Computed values

Crystal & Space group & Case & Method & Volume [Å³ per atom] & measured \\
\hline
trigonal Cu2InAlS4 & No. 164 & - & LDA+U & 20.1 & - \\
HfWCN & R3m & at 5 GPa & DFT-PBE & 11.0 & - \\
rhombohedral CdMgSn2O6 & No. 146 & - & PBE+D3 & 12.4 & - \\
MnBiTe3 & C2/m & - & DFT (LDA) & 28.9 & - \\
rhombohedral Si7Ge3Sn4 & No. 160 & +3% (10-10) biaxial strain & DFT-PBEsol & 25.2 & - \\
orthorhombic ordered In0.5Ga0.5P & No. 59 & - & DFT-PBEsol & 18.4 & - \\
cubic Ni & No. 229 & - & DFT-PBE & 11.0 & Ni (Fm-3m): volume 10.94 Å³/atom (diffraction) \\
trigonal ordered Ga0.5Al0.5As & No. 156 & - & GFN1-xTB (tight binding) & 22.8 & - \\
tetragonal BaCaSn2O6 & No. 123 & -2.4% (001) biaxial strain & DFT (LDA) & 12.7 & - \\
Sc2Ge2Te5 & P-3m1 & - & DFT (LDA) & 27.1 & - \\
tetragonal Mn2VP2O9 & No. 108 & - & PBE+U & 14.4 & - \\
hexagonal Al2NP & No. 187 & under 4 GPa pressure & PBE+D3(BJ) & 15.1 & - \\